Calculations on SiSn (P-6m2) (-0.8% biaxial strain in the (0001) plane) with HSE06 yield a unit cell dimension a of 4.193 Å, a c lattice constant of 6.996 Å, a crystallographic density Dx of 4.577 g/cm3, a mean nearest-neighbour (NN) spacing of 2.474 Å, a shortest Si nearest-neighbour distance of 2.365 Å and a first-shell Si bond distance (max.) of 2.583 Å.
With PBEsol, we obtain for tetragonal SnIrCa (P4/nmm, No. 129) (+1.5% (001) biaxial strain) a V/N of 23.0 Å3/atom.
Calculations on tetragonal Sr₂Ca₂SbBiO (I4mm, No. 107) (+2% uniaxial deformation along [001]) with HSE06 yield a calculated min. direct gap of 1.539 eV.
With LDA, we obtain for cubic GaCuPdIr (F4̄3m, No. 216) a V/N of 13.0 Å3/atom.
With PBEsol, we obtain for orthorhombic Cd₄SSe₃ (Pmmm, No. 47) a formation energy from the elements of -0.49 eV atom⁻¹.
With r²SCAN0, we obtain for delafossite CuScO₂ (R3̄m, No. 166) (+1.5% (112̄0) biaxial strain) a calculated min. direct gap of 4.710 eV, a strain energy per atom of 6.246 meV per atom and a direction-averaged in-plane stress σip (positive for tension) of 5.200 GPa. Experiment gives unstrained CuScO2 (3-layer polytype, R-3m) an optical gap of 3.88 eV (powder, UV-vis absorption spectra).
With PBEsol, we obtain for rhombohedral NbCoO₃ (R3̄, No. 148) (remark: not the ground state) a formation energy from the elements of -1.83 eV atom⁻¹.
Calculations on tetragonal Na₂RbKS₂ (P4mm, No. 99) with HSE06 yield a formation energy from the elements of -1.15 eV atom⁻¹.
Calculations on orthorhombic Pd₂Ta (Immm, No. 71) (-2.25% (100) biaxial strain) with LDA yield a softest optical mode frequency at q = 0 (negative if unstable) of 128.6 cm^-1.
Calculations on orthorhombic SnCd₂Cs₄Si (Amm2, No. 38) (at the lattice parameters of Cs₄Zn₂SnSi) with PET-OMat-S (machine-learned potential) (remark: without LO-TO splitting) yield an ω_max(Γ) of 286 cm^-1.
With HSE06, we obtain for Ag2ZnSiS4 (Pc) (-2% uniaxial strain along [001]) a V/N of 21.0 Å3/atom.
Calculations on tetragonal InPO₄ (I4̄, No. 82) with PBEsol yield a B0 of 17 GPa. When InPO4 (Cmcm) is measured, the bulk modulus is 97 GPa (powder, synchrotron XRD in a diamond anvil cell).
With r²SCAN+rVV10+SOC, we obtain for orthorhombic Ga₂In₂Zn₄SrBa (Amm2, No. 38) a formation energy from the elements of -0.37 eV atom⁻¹.
Calculations on LaAg2Zn2 (Fmmm) with GAM (remark: doubtful: it relaxed to a cell whose proportions differ from the given one's by over 8%) yield a V/N of 22.7 Å3/atom.
Calculations on cubic GaIrV₆ (Pm3̄, No. 200) with PBEsol yield an average DOS within approximately ±0.2 eV of the Fermi level of 0.951 states/eV per atom, a Hill shear modulus of 103.3 GPa, an E_VRH of 268.2 GPa, an elastic tensor component C11 of 389.2 GPa, an elastic tensor component C12 of 137.7 GPa and an elastic tensor component C44 of 90.51 GPa.
With mBEEF, we obtain for ZnTe (-0.5% (001) biaxial strain) a V/N of 29.0 Å3/atom. When unstrained ZnTe (F-43m) is measured, the volume is 28.08 Å³/atom (diffraction).